Simulation summary

| compound | symmetry | case | method | remark | result | lab value |
|---|---|---|---|---|---|---|
| TiVO4 | I-4m2 | +3.6% uniaxial strain along [001] | GGA-PBEsol | - | net spin moment 0.2 μ_B/atom | - |
| ZrPtS4 | - | sheet, +1.6% uniaxial strain along a shortest lattice vector, other dimensions held | revPBE | - | calculated Eg (direct) 1.088 eV | - |
| VNbC2 | P-6m2, no. 187 | - | MACE-MPA-0 (machine-learned potential) | - | mean atomic volume 12 Å³/atom | - |
| MoNbS2Se2 | P-6m2, no. 187 | constrained to the MoReS2Se2 lattice | PBE+D3(BJ) | - | DOS near EF (about ±0.2 eV) 0.666 states/eV per atom | - |
| B-Nb2O5 | - | - | DFT-LDA | - | mean atomic volume 12 Å³/atom | volume 11.91 Å³/atom (diffraction) |
| CrMoO6 | P4mm, no. 99 | - | r²SCAN | doubtful: it relaxed to a cell whose proportions differ from the given one's by over 8% | formation energy per atom -1.7 eV/atom | - |
| Cs2CuAlBr6 | P4/mmm, no. 123 | - | GGA-PBE | - | calculated Eg 0.0 eV | - |
| MnCoTi2O6 | R3 | - | GGA-PBE | - | net spin moment 0.2 μ_B/atom | - |
| Ge7Si | P3m1, no. 156 | - | GFN1-xTB (tight binding) | - | lowest optical phonon frequency at Γ (imaginary shown as negative) 42.30 1/cm | - |
| Ba2SnTiO6 | P4/mmm, no. 123 | under 8 GPa | DFT-LDA | - | calculated Eg (direct) 2.913 eV | - |
| Sr2HfMnO6 | P4/mmm, no. 123 | uniaxial ε_[100] = +4.5%, ε⊥ = 0 | GGA-PBE | not the ground state | calculated Eg 0.0 eV | - |
| CdZn3O4 | P3m1, no. 156 | - | HSE | - | calculated Eg 1.7 eV | CdZn3O4 (alloy, P63mc): band gap 2.46 eV (film, near-band-edge luminescence) |
| Sc3GaN4 | C2/c, no. 15 | - | GGA-PBEsol | - | formation energy per atom -1.5 eV/atom | - |
| Ruddlesden-Popper Ba2PbO4 | I4/mmm, no. 139 | - | GGA-PBE | - | mean atomic volume 18 Å³/atom | volume 17.53 Å³/atom (diffraction) |
| VW2CN2 | P3m1, no. 156 | - | PET-MAD-S 1.6 (machine-learned potential) | - | K0 304 GPa | - |
| Ag2PbO2 | C2/c, no. 15 | - | GGA-PBE | - | d_min(Pb–first shell) 2.277 angstrom; longest Pb–neighbour distance in the first coordination sphere 2.486 angstrom | - |
| Mn3Fe3GaGe | P4mm, no. 99 | +0.75% (001) biaxial strain | MACE-MPA-0 (machine-learned potential) | - | energy difference ΔE with respect to the unstrained lattice 0.343 meV/atom; mean biaxial stress (tension positive) 0.567 GPa | - |
| ZrTi3O8 | Immm | +2% biaxial strain in the (001) plane | revTPSS | doubtful | electron effective mass 1.04 m_e | - |
| NbO2 | I41/amd, no. 141 | - | GGA-PBE | - | DOS near EF (about ±0.2 eV) 0.235 states/eV per atom | - |
| Zr3CN2 | Immm | - | GGA-PBEsol | - | DOS near EF (about ±0.2 eV) 0.285 states/eV per atom | - |
| Ti2MoCN2 | P-3m1, no. 164 | +0.8% uniaxial deformation along [1-100] | GGA-PBEsol | - | DOS near EF (about ±0.4 eV) 0.402 states/eV per atom; energy difference ΔE with respect to the unstrained lattice 0.777 meV/atom; uniaxial stress σ (positive in tension) 3.405 GPa | - |
| H2ZnO2 | - | free-standing 2D crystal, isotropic in-plane strain of +2% | HSE | - | calculated Eg (direct) 4.022 eV | - |
| ZnCdPb2O4 | I4mm, no. 107 | - | r2SCAN+rVV10 | - | calculated Eg 0.5 eV | - |
| MgZnSe2 | P3m1 | - | SevenNet-0 (machine-learned potential) | without LO-TO splitting | highest Γ-point phonon frequency 266 1/cm | - |